DFT results

We ran PBE on a 2D slab of SnSSe (remark: doubtful) and found that its electron affinity is 5.67 eV.
We ran r²SCAN on SrMnOTe (Cmcm) (remark: doubtful: it includes the strain energy of another functional's geometry) and found that its formation energy is -1.59 eV/atom.
When tetragonal Ru₃Rh₂Al₅ (P4/mmm, no. 123) (-1% biaxial strain in the (100) plane) is calculated with vdW-DF-cx (remark: doubtful: it includes the strain energy of another functional's geometry), the energy relative to the unstrained cell is 4.511 meV/atom.
We ran PBE on cubic ordered CsI₀.₇₅Br₀.₂₅ (Im-3m, no. 229) (at 3 GPa) and found that its volume is 40.8 Å³/atom.
We ran PBE on rhombohedral Co₃Ni₂Si₁₀ (R-3m, no. 166) and found that its volume is 13.0 Å³/atom.
We ran PBEsol on Ni2CuIn (F-43m) and found that its formation energy is -0.02 eV/atom.
When tetragonal ThRu₂Ge₂ (I4/mmm, no. 139) (+1.6% uniaxial strain along [110]) is calculated with rev-vdW-DF2, the density of states within about 0.2 eV of the Fermi level is 0.471 states/eV per atom.
We ran PBE on rhombohedral Li₂TaNbS₆ (R3, no. 146) (+2% biaxial strain in the (0001) plane, other dimensions held) (remark: doubtful) and found that its static dielectric constant is 63.8.
We ran PBE on monoclinic Si₂GeO₆ (C2, no. 5) (-1% biaxial strain in the (001) plane) (remark: doubtful) and found that its hole mass (harmonic mean over directions) is 3.572 m_e.
When cubic ordered Sn₀.₇₅Si₀.₂₅C (P-43m, no. 215) (+1.6% biaxial strain in the (001) plane, other dimensions held) is calculated with PBE+D3, the calculated smallest direct gap is 1.802 eV.
When monoclinic Hf₃Si₃N₈ (Pm, no. 6) is calculated with PBEsol, the density is 6.691 g/cm³, the mean distance to the nearest neighbour is 1.834 Å, the lattice constant a is 7.851 Å, the lattice constant b is 3.168 Å, the lattice constant c is 7.962 Å and the β of the conventional cell is 113.5 °.
When cubic indium mononitride (-3% biaxial strain in the (001) plane, other dimensions held) is calculated with PBE+D3(BJ) (remark: without LO-TO splitting), the highest zone-center phonon is 506 cm-1. Experiment gives InN (F-43m) a highest zone-centre phonon of 457 cm⁻¹ (film, Raman scattering).
When a 2D slab of ordered WSe₁.₅Te₀.₅ is calculated with PBE0@PBE, the calculated band gap is 2.53 eV.
When tetragonal copper dichloride (P4/mmm, no. 123) is calculated with LDA, the mean Fermi velocity is 4.247 10⁵ m/s.
When trigonal Tl₂Ga₂SSe₃ (P3m1, no. 156) (at 0.5 GPa) is calculated with PBE+D3(BJ), the change in volume is -1.663 %.
We ran PBEsol on orthorhombic ZrNb₃Si₄ (Pmm2, no. 25) and found that its density of states within about 0.2 eV of the Fermi level is 0.476 states/eV per atom.